First-principles data

r2SCAN predicts that NbMo2CN2 (P-6m2) has a volume of 10 Å3/atom.
Experimentally, YPt3 (Pm-3m) has a = 4.076 Å. PBEsol predicts that L12 YPt$_3$ (Pm-3m) has a mass per unit volume of 16.70 g/cc, an average nearest-neighbor distance ⟨d$_{NN}$⟩ of 2.873 Å, a unit-cell parameter a of 4.062 Å and a mean bond length between the Pt site and its 12 nearest neighbours of 2.873 Å.